DFT results

Ta₅Al in Cmmm by AM05 (remark: doubtful: it includes the strain energy of another functional's geometry) -> formation energy per atom -0.1 eV atom⁻¹
Co₃In₂Ge in Cmmm by DFT (r2SCAN) -> average volume per atom 14 Å³ per atom
ordered CdS₀.₂₅Se₀.₇₅ in Pm, under biaxial strain of -1.6% in the (001) plane by hybrid DFT (HSE06) -> maximum distance from S to its first-shell neighbors 2.563 Å, εzz (z normal to the (001) plane) 1.715 %
K₃TeO₄Cl in P4̄3m by DFT (PBEsol) (remark: doubtful) -> direction-averaged hole mass mh (harmonic mean) 7.367 mₑ
SrAuSi in P6₃/mmc by hybrid DFT (HSE06) -> N(E) within ~0.2 eV of EF 0.579 states/eV per atom
half-Heusler ScPtSb by DFT (PBEsol) -> wavenumber of the lowest-lying optical phonon at the Brillouin zone centre (negative if imaginary) 158.0 1/cm, mean κ_lat (T = 300 K) 13.20 W m-1 K-1, average lattice thermal conductivity of the isotopically pure crystal at 300 K 13.29 W m-1 K-1
Sn2Si7C in R3m, -0.75% biaxial strain in the (0001) plane by hybrid DFT (HSE06) -> average volume per atom 20 Å³ per atom
Hg₃STe₂ in P6₃mc by DFT (PBEsol) -> formation energy per atom -0.1 eV atom⁻¹
NaClF₂ in P6₃/mmc by GAM -> average volume per atom 18 Å³ per atom
WVSiGe₃ in Cm by DFT (PBEsol) -> wavenumber of the lowest-lying optical phonon at the Brillouin zone centre (negative if imaginary) 152.5 1/cm, electron-phonon coupling strength λ 0.199, electronic mean free path at T = 300 K 10.17 nm
BaLaO₂Cl in P4mm by DFT (r2SCAN) -> effective mass of electrons 0.57 mₑ
Ta2V5 in I4/mmm by r2SCAN+D3(BJ)-ATM -> computed energy band gap 0.0 eV
WNbSi₂ in P4mm by DFT (PBEsol) -> elastic stiffness constant C13 166.2 GPa, elastic stiffness constant C33 379.0 GPa, elastic stiffness constant C44 142.3 GPa, ħω_p (directional average) 3.997 eV, bare in-plane plasma frequency ωp,ab 4.602 eV, intraband plasma frequency ωp (E ∥ c) 2.359 eV
wurtzite ZnTe in P63mc, +1.12% shear strain between [0001] and [1-100] by PET-MAD-S 1.6+D3(BJ) (machine-learned potential) -> strain-induced change in total energy 0.193 meV atom⁻¹, shear component of the stress tensor 0.210 GPa
SiC in I212121, +0.5% biaxial strain in the (001) plane by DFT (r2SCAN) (remark: without LO-TO splitting) -> highest Γ-point phonon frequency 833 1/cm; vs experiment: unstrained SiC (3-layer polytype, F-43m): highest zone-centre phonon = 795 cm⁻¹ (Raman)
Zr₂PdAu₃Al₂ in P3m1 by DFT (PBEsol) -> N(E) within ~0.2 eV of EF 0.518 states/eV per atom, G_Hill 60.43 GPa, Hill-averaged Young's modulus 160.4 GPa, elastic stiffness constant C11 236.1 GPa, elastic stiffness constant C12 126.0 GPa, elastic stiffness constant C13 99.88 GPa